DFT results

Measurements on CdS (F-43m) find a band gap of 2.42 eV (sphalerite, 298 K). zinc blende cadmium sulphide [F4̄3m, no. 216] was studied in HSE03, where its computed bandgap equals 1.9 eV.
Ag1 Au1 Cd2 [Fm3̄m, no. 225] (on the lattice of AuAgZn2) was studied in DFT-PBE, where its computed bandgap equals 0.0 eV.
Ag2 Au3 In2 Sn3 [Pm, no. 6] (at 1.5 GPa) was studied in DFT-r2SCAN, where its computed bandgap equals 0.0 eV.
Within HSEsol, Al1 Ga1 In1 P3 [P3m1, no. 156] (+3% biaxial strain in the (0001) plane) is found to have a computed bandgap of 1.6 eV.
Within GW (G₀W₀@PBE), aluminum tantalate [P4̄m2, no. 115] is found to have a computed bandgap of 4.5 eV.
In4 S1 Se1 Te2 [P3m1, no. 156] (-1.5% biaxial strain in the (0001) plane) was studied in PBE+D3(BJ), where its computed bandgap equals 0.3 eV.
Within DFT-PBEsol, Br6 Cu1 Rb2 Sb1 [P3̄m1, no. 164] is found to have a computed bandgap of 1.5 eV.
When unstrained HgO (Pnma) is measured, the band gap is 2.19 eV (photoconductivity). Within HSE06@PBE, hexagonal mercury(II) oxide (+1.5% biaxial strain in the (0001) plane) is found to have a computed bandgap of 2.3 eV.
Within HSEsol, In3GaO6 [R3] (+2.4% biaxial strain in the (0001) plane, other dimensions held) is found to have a computed bandgap of 2.2 eV.
Within HSE03, O7 Sc1 Si2 Y1 [C2, no. 5] (+2.4% biaxial strain in the (001) plane) is found to have a computed bandgap of 6.1 eV.
In experiments on NaF (Fm-3m), the band gap is 11.5 eV (approximate). rock salt sodium fluoride was studied in DFT-HSE06, where its computed bandgap equals 8.5 eV.
Within DFT-PBE, ZrTi3O8 [Cmmm] is found to have a computed bandgap of 1.9 eV.
Experiment gives unstrained BaTiO3 (tetragonal, P4mm) a band gap of 3.2 eV (approximate). Within GW (G₀W₀@PBE), rhombohedral BTO [R3m, no. 160] (+1.5% uniaxial strain along [0001]) is found to have a computed bandgap of 3.9 eV.
Ge2 Se1 Sn2 Te3 [Pm, no. 6] (-0.5% biaxial strain in the (001) plane) was studied in PBE0@PBE, where its computed bandgap equals 1.2 eV.
Within DFT (LDA), S1 Se3 W2 [P3m1, no. 156] (-0.75% biaxial strain in the (0001) plane) is found to have a computed bandgap of 0.8 eV.
A two-dimensional (2D) nanosheet of Bi1 Ge1 Sb1 Te4 (-1% biaxial strain in its plane) was studied in r2SCAN+rVV10, where its computed bandgap equals 0.6 eV.
Cd1 Ga1 In1 Se4 [I4̄, no. 82] was studied in DFT-r2SCAN, where its computed bandgap equals 1.6 eV.
Within PW91, a two-dimensional (2D) nanosheet of molybdenum ditelluride (+6% biaxial strain in its plane) is found to have a computed bandgap of 0.5 eV.
When unstrained HgTe (F-43m) is measured, the band gap is 0 eV (a semimetal, at an unstated temperature). Within DFT-HSE06, wurtzite mercury telluride (on the lattice of CdTe) is found to have a computed bandgap of 0.0 eV.
Nb3RuCN2 [I4mm] (at 6 GPa) was studied in DFT-r2SCAN, where its computed bandgap equals 0.0 eV.
A two-dimensional (2D) nanosheet of I1 P1 Zr1 (+3% biaxial strain in its plane) was studied in HSE06@PBE, where its computed bandgap equals 2.7 eV.
Ba2 O6 Sn1 Ti1 [P4/mmm, no. 123] (at 4 GPa) was studied in DFT-HSE06, where its computed bandgap equals 3.2 eV.
C1 Mo2 N2 Ta1 [P6̄m2, no. 187] was studied in DFT-PBEsol, where its computed bandgap equals 0.0 eV.
HfTa3C4 [Pm-3m] (+3% biaxial strain in the (111) plane, other dimensions held) was studied in DFT-PBE, where its computed bandgap equals 0.0 eV.